Calculated properties

Crystal; Space group; Case; Method; Remark; Result; experiment
Sc₄PO₄Cl; C2/m, monoclinic; -; SevenNet-l3i5 (machine-learned potential); -; "polycrystalline shear modulus in the Voigt-Reuss-Hill approximation 31.98 GPa; isotropic Young's modulus in the Voigt–Reuss–Hill (VRH) scheme 84.62 GPa"; -
Co₂Ba₄Sb₂O₉; Fmmm, orthorhombic; -; DFT (r2SCAN); -; net magnetic moment μ 0.29 μB/atom; -
magnesium zinc oxide (MgZn₃O₄); Imm2, orthorhombic; -; DFT (PBEsol); -; average volume per atom 11.3 Å^3/atom; -
fcc Cu; -; -; DFT (r2SCAN); -; average volume per atom 11.5 Å^3/atom; volume = 11.81 Å³/atom (diffraction)
tetragonal InLiO₂; -; +2% uniaxial strain along [001], other dimensions held; DFT (PBEsol); -; "mean nearest-neighbour (NN) spacing 2.175 angstrom; minimum distance from O to its nearest neighbors 2.175 angstrom; distance from O to its farthest first-shell neighbor 2.186 angstrom"; -
magnesium cobalt phosphide (MgCo₆P₄); P-6m2, hexagonal; -; DFT (PBE); -; net magnetic moment μ 0.00 μB/atom; -
CdI2; -; sheet; DFT (PBEsol); -; wavenumber of the lowest-lying optical phonon at the Brillouin zone centre (negative if imaginary) 51.84 cm⁻¹; -
LaZn intermetallic; Pm-3m, cubic; -; revPBE; -; "D(E) averaged from about 0.2 eV below to about 0.2 eV above E_F 0.954 states/eV per atom; Fermi velocity averaged over the Fermi surface 4.494 10⁵ m/s; direction-averaged ω_p 5.178 eV; product of resistivity and electron mean free path, averaged over directions 10.79 10⁻¹⁶ Ω m²"; -
molybdenum tungsten oxide (MoWO₆); P4mm, tetragonal; +1.5% uniaxial strain along [100]; DFT (PBE); -; calculated minimum direct band gap 0.189 eV; -
barium strontium titanium oxide (BaSrTi₂O₆); I4mm, tetragonal; +2.4% biaxial strain in the (001) plane; DFT (PBE); -; average volume per atom 13.1 Å^3/atom; -
AlBaSiH; P3m1, trigonal; +1% biaxial strain in the (0001) plane, other dimensions held; rSCAN; -; CBM effective mass 0.32 m_e; -
Pd; Fm-3m, cubic; -; DFT (PBEsol); -; "D(E) averaged from about 0.2 eV below to about 0.2 eV above E_F 2.208 states/eV per atom; Fermi velocity averaged over the Fermi surface 2.962 10⁵ m/s; polycrystalline shear modulus in the Voigt-Reuss-Hill approximation 53.22 GPa; isotropic Young's modulus in the Voigt–Reuss–Hill (VRH) scheme 146.9 GPa; elastic modulus C11 245.5 GPa; elastic modulus C12 183.7 GPa"; shear modulus = 48.1 GPa (293 K), Young's modulus = 113 GPa (291 K), C11 = 234 GPa, C12 = 176 GPa (single crystal, 300 K)
W3MoSe8; P-6m2; -1% biaxial strain in the (0001) plane; PBE+D3(BJ); -; out-of-plane strain ε_⊥ for the (0001) orientation 0.407 %; -
AuIn intermetallic; R-3m, rhombohedral; -; PET-OMAD-S (machine-learned potential); doubtful: it relaxed to a cell whose proportions differ from the given one's by over 8%; heat of formation -0.13 eV atom⁻¹; AuIn (phase not stated): formation enthalpy = -10.8 kcal/mol (298.15 K)
SiGe₂N₄; I-42d, tetragonal; -1.5% biaxial strain in the (001) plane; PET-OMat-S (machine-learned potential); -; average volume per atom 10.8 Å^3/atom; -
zirconium sulfide (ZrS₂); -; 2D form, on the lattice of SnS2; DFT (PBE); -; conduction band minimum below the vacuum level 5.24 eV; -
zirconium nickel arsenide (ZrNi₄As₂); P4₂/mnm, tetragonal; -; DFT (PBE); -; heat of formation -0.55 eV atom⁻¹; -
NbCoCu; Imma; -2.4% uniaxial strain along [001]; DFT (PBEsol); -; "D(E) averaged from about 0.2 eV below to about 0.2 eV above E_F 1.282 states/eV per atom; spin polarization around the Fermi energy 4.54 %; highest spin magnetic moment among all atomic sites 0.219 μ_B; strain energy per atom 4.312 meV atom⁻¹; stress along the uniaxial loading direction (positive for tension) -4.499 GPa"; -
Zn3InAlO6; R3m; -; DFT (PBE); -; "unit cell dimension a 3.295 angstrom; c lattice constant 41.89 angstrom; mass density 5.489 g/cc; mean nearest-neighbour (NN) spacing 1.977 angstrom; minimum distance from In to its nearest neighbors 2.205 angstrom; distance from In to its farthest first-shell neighbor 2.207 angstrom"; -
titanium molybdenum nitride (TiMoN₂); R-3m, rhombohedral; -; DFT (PBEsol); -; average volume per atom 9.6 Å^3/atom; -
monoclinic InSe; C2/m; -; optB88-vdW; -; bulk modulus B 26 GPa; bulk modulus = 44 GPa (equation-of-state fit)
Al₂AsSb; C222, orthorhombic; -; PW91; -; CBM effective mass 0.20 m_e; -
indium gallium aluminum nitride (InGaAl₂N₄); Cm, monoclinic; +3% uniaxial strain along [001]; PET-MAD-S 1.6 (machine-learned potential); -; average volume per atom 12.0 Å^3/atom; -
SnTiBiNaO₆; R3, rhombohedral; -; hybrid DFT (HSE06); -; calculated minimum direct band gap 3.806 eV; -